First-principles data

crystal & space group & system & functional & remark & computed bandgap [eV] & expt. \\
\hline
AuAgNi$_{6}$ & P4/mmm, #123 & nonmagnetic calculation & DFT-PBEsol & - & 0.00 & - \\
Sb$_{2}$Se$_{2}$Te & R$\bar{3}$m, #166 & - & DD-RSH-CAM+SOC & - & 0.52 & - \\
BeZnHg3Te5 & Pm & -3% biaxial strain in the (001) plane, other dimensions held & PBE0 & - & 1.51 & - \\
Bi$_{2}$AsSe$_{2}$ & C2/m, #12 & - & LC-ωPBE & - & 4.11 & - \\
Y2GeC & P63/mmc & - & hybrid DFT (HSE06) & - & 0.00 & - \\
chlorogermane & Cmc2$_{1}$, #36 & - & r2SCAN+rVV10 & - & 5.22 & - \\
wurtzite-kesterite ZnAg$_{2}$SiS$_{4}$ & - & uniaxial [001] strain of +0.5% & r2SCAN-L & - & 1.99 & unstrained ZnAg2SiS4 (Pc): optical gap 3.28 eV (at an unstated temperature, by diffuse reflectance spectroscopy) \\
WNbNaO$_{6}$ & P$\bar{4}$2$_{1}$m, #113 & (001) biaxial strain, ε$_{∥}$ = +1%, ε$_{⊥}$ = 0 & hybrid DFT (HSE06) & - & 3.89 & - \\
C$_{6}$H$_{4}$F$_{8}$N$_{2}$O$_{6}$ & P$\bar{1}$, #2 & - & HSE06+D3 & - & 6.37 & - \\
Ag2ZnSnS3Te & Cm & Cm order with 50% unlike pairs & DFT (LDA) & - & 0.00 & - \\
Pb$_{2}$Li$_{4}$S$_{5}$O & Cm, #8 & - & rev-vdW-DF2 & - & 0.36 & - \\
C$_{16}$H$_{2}$Br$_{2}$F$_{10}$N$_{4}$ & P$\bar{1}$, #2 & at 6 gigapascals & r2SCAN+D4 & - & 1.66 & - \\
Ta2TiSi2C5 & P3m1 & at 20 GPa & hybrid DFT (HSE06) & - & 0.00 & - \\
HP1-silicon disulfide & P2$_{1}$/c, #14 & +1.2% [010]/[100] shear strain & N12-SX & - & 4.36 & - \\
Al$_{7}$NiRh$_{2}$Pt$_{4}$ & C2/m, #12 & - & r2SCAN+rVV10 & - & 0.00 & - \\
RuNbLiSi & F$\bar{4}$3m, #216 & - & DFT-PBEsol & - & 0.24 & - \\
VTi$_{3}$Si$_{2}$N$_{2}$ & P$\bar{3}$m1, #164 & in the Ti$_{3}$VAl$_{2}$N$_{2}$ lattice & DFT (r2SCAN) & - & 0.00 & - \\
NaNi2Ga & P63/mmc & - & hybrid DFT (HSE06) & - & 0.00 & - \\
CdBa$_{2}$N$_{2}$ & I4/mmm, #139 & +1% axial strain along [110] at fixed cross-section & DFT-PBEsol & - & 0.30 & - \\
Ga$_{2}$Ru$_{3}$Mo$_{3}$ & R3m, #160 & under biaxial strain of +3% in the (0001) plane & hybrid DFT (HSE06) & - & 0.00 & - \\
silica & P2$_{1}$/c, #14 & - & M11 & doubtful: the k-mesh, or the interpolation on it, may be too coarse & 15.28 & SiO2 (phase not stated): band gap 9.0 eV (300 K) \\
B$_{3}$N$_{2}$P & Fmm2, #42 & at 2 gigapascals & PBE0 & - & 1.68 & - \\
RhUP$_{2}$ & P4/nmm, #129 & - & DFT (LDA) & - & 0.00 & - \\
1T-titanium disulfide & - & +3% [1$\bar{1}$00]/[11$\bar{2}$0] shear strain & HSE06+D3(BJ) & doubtful & 0.48 & unstrained TiS2 (C6, P-3m1): optical gap 0.7 eV (298 K, Ti1+xS2, x near 0) \\